Sn2O3, Bi substituting for Sn (6-fold site) in a sheet, site fraction 1/12 by WC (remark: doubtful) -> CBM depth below vacuum 5.35 eV
rhombohedral Be6NiZn (#166), Al substituting for Be (next to 10 Be, 1 Ni and 3 Zn), site fraction 1/24 by PBEsol -> electronic density of states near the Fermi level (within about 0.4 eV) 0.185 states/eV per atom
tetragonal Mo4Cr (#87) by HSE06 -> electronic density of states near the Fermi level (within about 0.2 eV) 0.466 states/eV per atom
Sc3PdAl3Si2 (P31m), As substituting for Si, 1 in 6 by PBEsol -> substitution energy E_sub -0.23 eV
monoclinic Ra2BiSb3O12 (#5) by r²SCAN -> effective mass of electrons 0.54 m₀
tetragonal Fe5Co2Pt2Ni (#99) by r²SCAN -> ΔH_f -0.21 eV atom⁻¹
rhombohedral Y8Si3PTe4 (#166), Gd substituting for Y (next to 3 Si and 3 Te), site fraction 1/16 by r²SCAN -> substitution energy E_sub 0.16 eV
rhombohedral Nb2VWC3(11-20) surface (#160), 7.7 Å thick film by HSE06 (remark: doubtful: it includes the strain energy of another functional's geometry) -> surface energy σ 3.07 J/m2
tetragonal Hf4AlP (#97), Zr substituting for Hf, site fraction 1/16 by r²SCAN+SOC -> electronic density of states near the Fermi level (within about 0.4 eV) 0.430 states/eV per atom
hexagonal Ti5Sb3 (#193) by PBEsol -> electronic density of states near the Fermi level (within about 0.4 eV) 1.008 states/eV per atom, spin polarization around the Fermi energy 4.78 %, maximum local spin moment 0.223 μ_B
trigonal BiF3(0001) surface, 10.7 Å thick film by HSE06 -> valence band maximum below the vacuum level 9.19 eV
monoclinic In4HgSeTe2 (#10), Sb substituting for Hg, site fraction 1/4 by r²SCAN -> unit-cell edge length a 7.319 Å, lattice parameter b 4.314 Å, unit-cell edge length c 7.592 Å, mean dopant-site bond length (CN = 6) 2.994 Å, relative change in volume per atom -0.089 %
orthorhombic ordered InAs0.2Sb0.8(100) surface (#44), 9.1 Å thick film by HSE06 -> theoretical minimum direct band gap 1.333 eV
triclinic HfZr2MoC4 (#2), F substituting for C (next to 2 Hf, 1 Mo and 3 Zr), site fraction 1/16 by PBEsol -> electronic density of states near the Fermi level (within about 0.4 eV) 0.311 states/eV per atom
rhombohedral TiTaV2O6 (#146), neutral vanadium-on-Ti antisite, vs. pure elements, 40 atoms/cell by r²SCAN+rVV10 -> defect formation energy 1.27 eV
tetragonal HfTiZnGa(100) surface (#119), 8.2 Å thick film by LDA (remark: doubtful: it includes the strain energy of another functional's geometry) -> surface energy σ 1.96 J/m2
monoclinic ordered Sn0.25Ge0.75 (#8), Bi substituting for Ge (site 10 of 12), site fraction 1/36 by r²SCAN -> unit-cell edge length a 7.286 Å, lattice parameter b 4.212 Å, unit-cell edge length c 27.58 Å, mean dopant-site bond length (CN = 4) 2.775 Å, relative change in volume per atom 1.808 %
monoclinic YCo4Ni8 (#12) by r²SCAN -> electronic density of states near the Fermi level (within about 0.4 eV) 0.947 states/eV per atom, spin polarization around the Fermi energy -64.92 %, maximum local spin moment 1.831 μ_B
orthorhombic ordered Ga0.4Al0.6P0.6Sb0.4 (#44) by PET-OMat-S (machine-learned potential) -> Debye temperature from elastic constants 359.7 K
2H-AgAlO2, Nb substituting for Ag, site fraction 1/8 by r²SCAN0 (remark: doubtful: the moment doesn't fit the electron count, so bands are partly filled on this k-mesh) -> theoretical largest energy gap near the Fermi level 0.207 eV, theoretical energy separation between the highest filled and lowest empty states 0.000 eV, total spin moment m_s of the cell 1 μ_B, maximum local spin moment 0.766 μ_B; vs observed: AgAlO2 (Pna21): optical gap 2.8 eV (give or take 0.1, at an unstated temperature, by diffuse reflectance, on a powder)
As2O3 (P21) by LDA -> theoretical minimum direct band gap 3.444 eV; vs observed: As2O3 (monoclinic, P21/c): band gap 4.0 eV
La3Ru (Pnma), Pt substituting for Ru, 1 in 8 by PBEsol -> substitution energy E_sub -1.62 eV
tetragonal La2Pd2In (#127) by HSE06 -> electronic density of states near the Fermi level (within about 0.4 eV) 0.523 states/eV per atom
Fe5Rh, (100) film, about 13 Å thick by HSE06 -> magnetization M 2.63 Bohr magnetons per atom